At the r²SCAN level, CdTe, doped with 10^20.7 cm⁻³ Ag, grown at 300 °C with anion share 0 (remark: in holes, at the solubility limit) shows a log10 doping limit (cm⁻³) of 12.69.
At the DFT-r2SCAN level, Na3Sc2O4F [No. 166] shows a formation energy with respect to competing phases of 1 meV atom⁻¹.
At the r²SCAN+rVV10 level, LiInSe2 [R-3m] shows a total magnetic moment per atom of 0.00 Bohr magnetons per atom.
At the r²SCAN level, GaSe containing 10^17.5 Mg atoms/cm³, grown at 900 °C and anion richness 1 (0 = anion-poor, 1 = anion-rich) shows a decimal logarithm of the hole number density per cubic centimetre of 16.99, a common logarithm of the compensating charge per cubic centimetre of 14.23 and a dopant chemical potential relative to saturation of 0.127 eV.
According to r²SCAN+rVV10, CaCd4Cl10 [No. 166] has a cell volume per atom of 25.2 Å³ per atom.
According to DFT-r2SCAN, TlHf2ZrS6 [Cm] has a theoretical E_gap of 0.00 eV.
According to DFT-HSE06, Y3BiO4Br4 [No. 25] has a theoretical E_gap of 4.80 eV.
According to DFT-PBEsol, Na6CdS4 [P63mc] has a theoretical direct gap Eg^dir of 1.94 eV. Experimentally, it has a band gap of 2.92 eV (diffuse reflectance).
According to LDA, ZnTe on Ga3InSb4 at −2.5% strain, cation first (remark: positive if it keeps its carrier in the second material) has a valence band edge offset of 0.908 eV and a conduction band edge discontinuity at the interface of 0.479 eV.
According to DFT-r2SCAN, the (10-11) surface of AuMo6S8 [R-3] has a surface energy γ of 0.55 J m⁻².
According to HSE (25% exact exchange in Si, 33% in Ge) defect energies with mass action, B-doped Si with a doping level of 10^20.02 cm⁻³ and a growth temperature of 775 °C has a decimal logarithm of the hole number density per cubic centimetre of 20.02 and a dopant chemical potential relative to saturation of 0.577 eV.
According to DFT-r2SCAN, Na2MoO4 [Fd-3m] has an EST (electron) of 0.93 eV, an energy of the self-trapped electron level below the conduction band edge of 2.04 eV and a Mo-site electron polaron level below the conduction band edge of 2.04 eV.